Calculated properties

AlAsSi8 in R3m
functional: r2SCAN+rVV10
κ_lat along the a axis at 300 K from the phonon Boltzmann equation in r2SCAN: 70.86 W/m·K
BTE-calculated b-direction phonon thermal conductivity κph at 300 K in r2SCAN: 70.86 W/m·K
c-axis phonon thermal conductivity κph at T = 300 K (Boltzmann transport equation, r²SCAN meta-GGA): 28.94 W/m·K
cutoff MFP giving half of the total lattice thermal conductivity at 300 K by the BTE with the r2SCAN meta-GGA: 172.9 nm
direction-averaged phonon thermal conductivity of the isotopically pure crystal at 300 K from the Boltzmann transport equation with r2SCAN: 59.22 W/m·K
four-phonon contribution to the total scattering rate of heat-carrying phonons at 300 K (BTE, r2SCAN): 8.0 %

stannite CuGaSe4Zn2 in I-42m
functional: r²SCAN
κ_lat along the a axis at 300 K from the phonon Boltzmann equation in r2SCAN: 9.21 W/m·K
BTE-calculated b-direction phonon thermal conductivity κph at 300 K in r2SCAN: 9.21 W/m·K
c-axis phonon thermal conductivity κph at T = 300 K (Boltzmann transport equation, r²SCAN meta-GGA): 10.00 W/m·K
cutoff MFP giving half of the total lattice thermal conductivity at 300 K by the BTE with the r2SCAN meta-GGA: 147.3 nm
direction-averaged phonon thermal conductivity of the isotopically pure crystal at 300 K from the Boltzmann transport equation with r2SCAN: 9.64 W/m·K
four-phonon contribution to the total scattering rate of heat-carrying phonons at 300 K (BTE, r2SCAN): 13.4 %

Cs2GaInTe4 in Cc
functional: r2SCAN+rVV10
κ_lat along the a axis at 300 K from the phonon Boltzmann equation in r2SCAN: 0.30 W/m·K
BTE-calculated b-direction phonon thermal conductivity κph at 300 K in r2SCAN: 0.31 W/m·K
c-axis phonon thermal conductivity κph at T = 300 K (Boltzmann transport equation, r²SCAN meta-GGA): 0.18 W/m·K
cutoff MFP giving half of the total lattice thermal conductivity at 300 K by the BTE with the r2SCAN meta-GGA: 12.8 nm
direction-averaged phonon thermal conductivity of the isotopically pure crystal at 300 K from the Boltzmann transport equation with r2SCAN: 0.26 W/m·K
four-phonon contribution to the total scattering rate of heat-carrying phonons at 300 K (BTE, r2SCAN): 23.9 %

AsBa2CdP in Cmc2_1
functional: r2SCAN+rVV10
κ_lat along the a axis at 300 K from the phonon Boltzmann equation in r2SCAN: 2.42 W/m·K
BTE-calculated b-direction phonon thermal conductivity κph at 300 K in r2SCAN: 1.16 W/m·K
c-axis phonon thermal conductivity κph at T = 300 K (Boltzmann transport equation, r²SCAN meta-GGA): 1.67 W/m·K
cutoff MFP giving half of the total lattice thermal conductivity at 300 K by the BTE with the r2SCAN meta-GGA: 36.7 nm
direction-averaged phonon thermal conductivity of the isotopically pure crystal at 300 K from the Boltzmann transport equation with r2SCAN: 1.76 W/m·K
four-phonon contribution to the total scattering rate of heat-carrying phonons at 300 K (BTE, r2SCAN): 5.8 %

Bi2CaMg2 in P-3m1
functional: r2SCAN+rVV10
κ_lat along the a axis at 300 K from the phonon Boltzmann equation in r2SCAN: 5.06 W/m·K
BTE-calculated b-direction phonon thermal conductivity κph at 300 K in r2SCAN: 5.06 W/m·K
c-axis phonon thermal conductivity κph at T = 300 K (Boltzmann transport equation, r²SCAN meta-GGA): 5.12 W/m·K
cutoff MFP giving half of the total lattice thermal conductivity at 300 K by the BTE with the r2SCAN meta-GGA: 63.7 nm
direction-averaged phonon thermal conductivity of the isotopically pure crystal at 300 K from the Boltzmann transport equation with r2SCAN: 5.11 W/m·K
four-phonon contribution to the total scattering rate of heat-carrying phonons at 300 K (BTE, r2SCAN): 12.0 %
experimental value: thermal conductivity = 2.91 W/(m K) (polycrystal, 295 K, less the electrons' part, measured total less Wiedemann-Franz electronic part), thermal conductivity = 2.9 W/(m K) (polycrystal, 302 K, less the electrons' part)

β-FeP4 in C2/c
functional: r²SCAN
κ_lat along the a axis at 300 K from the phonon Boltzmann equation in r2SCAN: 57.96 W/m·K
BTE-calculated b-direction phonon thermal conductivity κph at 300 K in r2SCAN: 47.53 W/m·K
c-axis phonon thermal conductivity κph at T = 300 K (Boltzmann transport equation, r²SCAN meta-GGA): 42.71 W/m·K
cutoff MFP giving half of the total lattice thermal conductivity at 300 K by the BTE with the r2SCAN meta-GGA: 119.3 nm
direction-averaged phonon thermal conductivity of the isotopically pure crystal at 300 K from the Boltzmann transport equation with r2SCAN: 49.80 W/m·K
four-phonon contribution to the total scattering rate of heat-carrying phonons at 300 K (BTE, r2SCAN): 2.9 %

FeSi-type ruthenium monosilicide in P2_13
functional: r²SCAN
κ_lat along the a axis at 300 K from the phonon Boltzmann equation in r2SCAN: 16.02 W/m·K
BTE-calculated b-direction phonon thermal conductivity κph at 300 K in r2SCAN: 16.02 W/m·K
c-axis phonon thermal conductivity κph at T = 300 K (Boltzmann transport equation, r²SCAN meta-GGA): 16.02 W/m·K
cutoff MFP giving half of the total lattice thermal conductivity at 300 K by the BTE with the r2SCAN meta-GGA: 71.4 nm
direction-averaged phonon thermal conductivity of the isotopically pure crystal at 300 K from the Boltzmann transport equation with r2SCAN: 16.69 W/m·K
four-phonon contribution to the total scattering rate of heat-carrying phonons at 300 K (BTE, r2SCAN): 4.0 %

AlFeN2 in P-4m2
functional: r²SCAN
remark: without scattering by spins
κ_lat along the a axis at 300 K from the phonon Boltzmann equation in r2SCAN: 86.36 W/m·K
BTE-calculated b-direction phonon thermal conductivity κph at 300 K in r2SCAN: 86.36 W/m·K
c-axis phonon thermal conductivity κph at T = 300 K (Boltzmann transport equation, r²SCAN meta-GGA): 51.33 W/m·K
direction-averaged phonon thermal conductivity of the isotopically pure crystal at 300 K from the Boltzmann transport equation with r2SCAN: 76.01 W/m·K
r2SCAN-BTE phonon thermal conductivity at 300 K, maximised over all directions: 86.36 W/m·K